Calculated properties

At the PBEsol level, Pt2Si (Fm-3m) shows a density of states N(E) averaged over approximately EF ± 0.2 eV of 0.551 states/eV per atom and a mean Fermi velocity ⟨vF⟩ of 5.060 10⁵ m/s.

At the PBE level, SnGe2Si2 (R3m) ((0001) plane strained biaxially by -2.4%) shows a density of states N(E) averaged over approximately EF ± 0.2 eV of 0.215 states/eV per atom, a strain energy Es of 11.45 meV/atom and a direction-averaged in-plane stress σip (positive for tension) of -2.755 GPa.

At the PET-OMAD-S (machine-learned potential) level, TiV4Si3 (I4/mcm) shows a formation energy per atom of -0.63 eV/atom.

According to PBEsol, rutile GeO2 (P42/mnm) (-0.8% uniaxial strain along [100]) has an atomic volume of 9.4 Å3/atom. When unstrained GeO2 (P42/mnm) is measured, the volume is 9.21 Å³/atom (diffraction).

According to r²SCAN, Mg2CdCaTe4 (Cm) has an electron effective mass of 0.21 m_e.

At the PBE+D3(BJ) level, Mo3ReS5Se3 (Pm) (ε_[010] = +2%, uniaxial) shows a cell parameter a of 5.500 Å, a lattice parameter b of 3.254 Å, a c-axis length of 12.26 Å, a ρ of 6.595 g/cc, an average nearest-neighbor distance ⟨dNN⟩ of 2.421 Å and a shortest bond length from Re to its first coordination sphere of 2.364 Å.

According to PBE, InGa2As3 (Imm2) (ε_[001] = +1.5%, uniaxial) has a cell parameter a of 4.140 Å, a lattice parameter b of 12.43 Å, a c-axis length of 5.992 Å, a ρ of 5.158 g/cc, an average nearest-neighbor distance ⟨dNN⟩ of 2.520 Å and a shortest bond length from In to its first coordination sphere of 2.650 Å.

According to HSE06@PBE, Ge2N2O (Cmc21) (+2.4% biaxial strain in the (100) plane) has a calculated electronic band gap of 3.59 eV.

According to LDA, KScZr2O6 (P4/mmm) (remark: doubtful: it includes the strain energy of another functional's geometry) has a formation energy per atom of -3.20 eV/atom.

At the PBEsol level, NdOBr (Cmme) (ε_[100] = +0.75%, uniaxial) shows a calculated electronic band gap of 0.25 eV.

At the LDA level, Ni2Al5 (I4/mmm) (uniaxial [110] strain of +2.4%, laterally clamped) (remark: doubtful) shows a strain energy Es of 4.272 meV/atom.

At the PBE level, Ga4P3As (Amm2) (remark: doubtful) shows a static k value of 13.6.

According to r²SCAN, chalcopyrite ZnGeP2 ((001) plane strained biaxially by -3%) has an electron effective mass of 0.33 m_e.

According to HSE06@PBE, a 2D sheet of InTeI (+3% uniaxial strain along the shortest lattice vector, other dimensions fixed) has a calculated direct band gap of 2.636 eV.

According to PBEsol, NbW5 (Cmmm) (under 3 GPa pressure) has a cell parameter a of 3.157 Å, a lattice parameter b of 4.467 Å, a c-axis length of 13.43 Å, a ρ of 17.75 g/cc, an average nearest-neighbor distance ⟨dNN⟩ of 2.717 Å and a shortest bond length from W to its first coordination sphere of 2.712 Å.

According to MACE-MPA-0 (machine-learned potential), TiCu (P-6m2) (at 3 GPa) has an atomic volume of 14.2 Å3/atom. Experimentally, TiCu (P4/mmm) at ambient pressure has a volume of 14.08 Å³/atom (diffraction).

According to PBEsol, Cd5SeTe4 (R3m) has a calculated direct band gap of 0.344 eV. As measured, Cd5SeTe4 (alloy, F-43m) has a band gap of 1.43 eV (photoluminescence).

At the SevenNet-l3i5 (machine-learned potential) level, RbLaHf2S6 (P4/mmm) (remark: without LO-TO splitting) shows a highest optical phonon frequency at Γ of 445 cm⁻¹.

According to PBE, GaB3P4 (P-43m) has a reciprocal of the direction-averaged inverse hole effective mass of 0.247 m_e, a Voigt–Reuss–Hill shear modulus of 110.5 GPa, an E_VRH of 258.8 GPa, a C11 of 251.8 GPa and a C12 of 70.65 GPa.

According to optB88-vdW, PtS (P4_2/mmc) ((001) plane strained biaxially by +1%) has a calculated electronic band gap of 0.17 eV. Measurements on PtS (tetragonal, B17, P42/mmc) find a band gap of 0.64 eV (polycrystal, thermal gap, p-type).

At the PBE level, wurtzite CdTe (P6_3mc) (under 1.5 GPa pressure) shows a ΔV/V0 of -3.793 %.

At the PET-OMat-S+D3(BJ) (machine-learned potential) level, Al4Sb3P (P-43m) ((001) plane strained biaxially by -1%) shows a strain energy Es of 1.468 meV/atom and a direction-averaged in-plane stress σip (positive for tension) of -0.891 GPa.

According to LDA, Ga5AlAs6 (R3) ((0001) plane strained biaxially by +1.2%) (remark: doubtful: the gap is so narrow that the bands may be crossed or inverted) has a calculated electronic band gap of 0.03 eV.

According to PBE, Hf4SO7 (P1) (uniaxial [010] strain of +2%, laterally clamped) has an electron effective mass of 1.65 m_e.

At the PBEsol level, paraelectric LiNbO3 (R-3c) (at 6 GPa) shows a cell parameter a of 5.122 Å, a c-axis length of 13.49 Å, a ρ of 4.808 g/cc, an average nearest-neighbor distance ⟨dNN⟩ of 1.923 Å, a shortest bond length from O to its first coordination sphere of 1.912 Å and a longest center-to-vertex distance in the O coordination polyhedron of 1.967 Å. In the lab, LiNbO3 (R-3c) at ambient pressure shows a = 5.138, c = 13.499 Å (diffraction). In the lab, LiNbO3 (trigonal, R3c) at ambient pressure shows a density of 4.64 g/cm³ (X-ray density).

At the HSE06@PBE level, Sn3GeSi2N8 (Pm) (ε_[001] = -1%, uniaxial) shows a calculated direct band gap of 2.341 eV.

According to optB88-vdW, LuScO2Br2 (P4mm) has an atomic volume of 19.0 Å3/atom.

According to SevenNet-0 (machine-learned potential), ThSn3 (Pm-3m) (constrained to the ThRh3 lattice) (remark: without LO-TO splitting) has a highest optical phonon frequency at Γ of 267 cm⁻¹.

According to PBEsol, NbW3CrN5 (P3m1) has a density of states N(E) averaged over approximately EF ± 0.2 eV of 0.578 states/eV per atom and a spin polarization P close to the Fermi level of 22.17 %.

At the MACE-MPA-0 (machine-learned potential) level, MgReSbBi (I4/mmm) shows an atomic volume of 22.8 Å3/atom.

According to vdW-DF-C09, MgSnN2 (P3m1) has a formation energy per atom of -0.52 eV/atom.

At the PBE level, CdSnS2 (I4/mcm) (remark: doubtful: it relaxed to a cell whose proportions differ from the given one's by over 8%) shows an atomic volume of 34.3 Å3/atom.